CrMoB8 (C2/m) by PBEsol => lattice constant a 7.426 Å, cell parameter along the b axis 2.889 Å, c-axis lattice parameter 7.403 Å, mass per unit volume 4.956 g/cm³, mean nearest-neighbour distance 1.825 Å, conventional-cell β 98.49 deg
Pd-Cu-In compound PdCuIn (P3m1, No. 156) by MACE-MPA-0 (machine-learned potential) (remark: without LO-TO splitting) => ω<sub>max</sub>(Γ) 183 cm^-1
Cu2InScO4 (P-3m1) by SevenNet-0 (machine-learned potential) => average volume per atom 13.6 Å3/atom
TaNb<sub>3</sub>N<sub>4</sub> (tantalum niobium nitride) (Pmm2, No. 25) by PET-MAD-S 1.6 (machine-learned potential) => compression modulus 292 GPa
rutile germanium(IV) oxide, under biaxial strain of -2% in the (001) plane by HSE06@PBE => calculated minimum direct band gap 3.169 eV [observed: unstrained GeO2 (rutile, P42/mnm): band gap 4.68 eV (10 K, optical absorption)]
ZrWS<sub>4</sub> (zirconium tungsten sulfide) (Pc, No. 7) by GFN1-xTB (tight binding) (remark: without LO-TO splitting) => ω<sub>max</sub>(Γ) 390 cm^-1
Ru-Fe-Pd compound RuFe<sub>2</sub>Pd (P4/mmm, No. 123), under biaxial strain of +0.75% in the (100) plane by PBEsol (remark: not the ground state) => average volume per atom 13.0 Å3/atom
Pb<sub>4</sub>SnSe<sub>5</sub> (lead tin selenide) (I4/mmm, No. 139), -1.6% axial strain in the [001] direction by PBE => strain energy 2.953 meV atom⁻¹, longitudinal stress in uniaxial tension (+) or compression (−) -2.034 GPa
PbSnSeTe (P4/mmm), +2.4% biaxial strain in the (001) plane by PET-OMat-S (machine-learned potential) => average volume per atom 33.2 Å3/atom
γ-copper monobromide, under biaxial strain of +2% in the (111) plane by r2SCAN => average volume per atom 23.1 Å3/atom [observed: unstrained CuBr (F-43m): volume 23.09 Å³/atom (diffraction)]
Al2NP (R3m), -0.5% uniaxial strain along [1-100] by LDA (remark: without LO-TO splitting) => ω<sub>max</sub>(Γ) 651 cm^-1
Ge2Sb2Se2Te3 (Cm), +1.5% uniaxial strain along [100] by PBEsol => average volume per atom 28.7 Å3/atom
TaSi3C2Ge2 (Pm), -0.8% uniaxial strain along [100] by PBE => lattice constant a 5.088 Å, cell parameter along the b axis 3.002 Å, c-axis lattice parameter 7.636 Å, mass per unit volume 6.186 g/cm³, mean nearest-neighbour distance 2.053 Å, min. C–1NN distance 1.806 Å
Cu<sub>2</sub>HfVO<sub>4</sub> (copper hafnium vanadium oxide) (P4/mmm, No. 123), under 8 GPa by PBEsol => ΔV/V -3.386 %
NbMoN<sub>2</sub> (niobium molybdenum nitride) (P-3m1, No. 164), under biaxial strain of -2.4% in the (10-10) plane by PBE => c-axis lattice parameter 5.623 Å, mass per unit volume 8.838 g/cm³, mean nearest-neighbour distance 2.173 Å, min. Mo–1NN distance 2.164 Å, longest Mo bond length in the first coordination shell 2.173 Å, relative change in the (10-10) interplanar spacing 2.113 %
ZnAl<sub>2</sub>P<sub>2</sub>I<sub>2</sub> (C2, No. 5), under biaxial strain of +1% in the (001) plane by HSE06@PBE => calculated minimum direct band gap 2.233 eV